Simulation summary

[r2SCAN, of the electrons alone, at long wavelengths] CaAl2O4 (P21/m): birefringence = 0.021, refractive index = 1.756; vs experiment: CaAl2O4 (P21/c): size of the birefringence = 0.02 (single crystal, at 589 nm), refractive index = 1.643 (at 589 nm)
[r2SCANh, of the electrons alone, at long wavelengths] ilmenite lithium metaniobate: birefringence = 0.361, refractive index = 1.998; vs experiment: LiNbO3 (R3c): size of the birefringence = 0.09 (single crystal, at 589 nm), refractive index = 2.31 (average)
[HSE06, on the structure from r2SCAN, of the electrons alone, at long wavelengths] NiMnSc2O6 (P21/c): birefringence = 0.071, refractive index = 2.313
[HSE06, of the electrons alone, at long wavelengths] CaY2Te4 (P2/m): birefringence = 0.267, refractive index = 2.613
[r2SCAN, of the electrons alone, at long wavelengths] barium indium oxide (Ba2In2O5) (Ima2): birefringence = 0.082, refractive index = 2.041
[r2SCANh, of the electrons alone, at long wavelengths] SbB3O6 (C2): birefringence = 0.185, refractive index = 1.777
[PBE0, of the electrons alone, at long wavelengths] magnesium monoxide (MgO) (Pm-3m): birefringence = 0.000, refractive index = 1.829; vs experiment: MgO (Fm-3m): refractive index = 1.736 (visible spectrum)
[HSE06, on the structure from r2SCAN+U, of the electrons alone, at long wavelengths] SrMnSeO6 (P312): birefringence = 0.368, refractive index = 1.986
[HSE06, of the electrons alone, at long wavelengths] pyrochlore yttrium dititanate (Fd-3m): birefringence = 0.000, refractive index = 2.202; vs experiment: refractive index = 2.34 (quoted bulk value)
[r2SCANh, of the electrons alone, at long wavelengths] Ca4Bi2O9 (P-3c1): birefringence = 0.023, refractive index = 1.948
[HSE06, on the structure from r2SCAN+rVV10, of the electrons alone, at long wavelengths] manganese selenogallate (MnGa2Se4) (I-4): birefringence = 0.029, refractive index = 2.495
[r2SCAN, of the electrons alone, at long wavelengths] pyrochlore cadmium pyrotantalate: birefringence = 0.000, refractive index = 2.270
[r2SCANh, of the electrons alone, at long wavelengths] Pb2Sb2O7 (Ima2): birefringence = 0.020, refractive index = 2.168
[r2SCANh, of the electrons alone, at long wavelengths] lead zirconate titanate 50/50 (Pb2ZrTiO6) (P4mm): birefringence = 0.055, refractive index = 2.339; vs experiment: PbZr0.5Ti0.5O3 (alloy, P4mm): refractive index = 2.54 (film, ellipsometry at 633 nm)
[HSEsol, of the electrons alone, at long wavelengths] stannite-type AZTS: birefringence = 0.069, refractive index = 2.489
[HSE06, of the electrons alone, at long wavelengths] CaGeTe2 (R-3m): birefringence = 0.466, refractive index = 3.381
[HSE06, on the structure from r2SCAN+U, of the electrons alone, at long wavelengths] Na2FeAlSi4O12 (C2): birefringence = 0.019, refractive index = 1.711
[r2SCANh, of the electrons alone, at long wavelengths] Y2O2(O2) (P-3m1): birefringence = 0.042, refractive index = 1.887
[HSE06, on the structure from r2SCAN+U, of the electrons alone, at long wavelengths] Li4Fe2Si3O10 (C2/c): birefringence = 0.021, refractive index = 1.667
[r2SCAN, of the electrons alone, at long wavelengths] CdZn3Se4 (P-43m): birefringence = 0.000, refractive index = 2.538
[PBEsol+U, on the structure from r2SCAN+U, of the electrons alone, at long wavelengths] Sr5Mn5O13 (P4/m): birefringence = 0.172, refractive index = 2.740
[HSE06, on the structure from r2SCAN+U, of the electrons alone, at long wavelengths] Ba3Mo2O7 (I4/mmm): birefringence = 0.093, refractive index = 2.432
[r2SCANh, of the electrons alone, at long wavelengths] Cu2CdSiS4 (I-42m): birefringence = 0.010, refractive index = 2.490
[HSEsol, of the electrons alone, at long wavelengths] Pb2HgO2Cl2 (C2/m): birefringence = 0.081, refractive index = 2.166
[r2SCAN, of the electrons alone, at long wavelengths] Ca3Ge2P4 (P21/c): birefringence = 0.212, refractive index = 3.043
[r2SCAN, of the electrons alone, at long wavelengths] GeSiSe3 (C2/m): birefringence = 0.362, refractive index = 2.683
[r2SCAN, of the electrons alone, at long wavelengths] AlVO4 (P-1): birefringence = 0.026, refractive index = 1.901
[r2SCAN, of the electrons alone, at long wavelengths] CsSb2S4 (P-1): birefringence = 0.506, refractive index = 2.633
[HSE06, of the electrons alone, at long wavelengths] olivine-type Ca2SiSe4: birefringence = 0.091, refractive index = 2.123
[HSEsol, of the electrons alone, at long wavelengths] Ag2Ga2Te3Se (C2): birefringence = 0.016, refractive index = 2.930
[r2SCAN, of the electrons alone, at long wavelengths] BaMg2Se3 (Cmcm): birefringence = 0.039, refractive index = 2.310
[PBEsol+U, on the structure from r2SCAN+rVV10, of the electrons alone, at long wavelengths] Cd3MnTe4 (Pmm2): birefringence = 0.012, refractive index = 2.867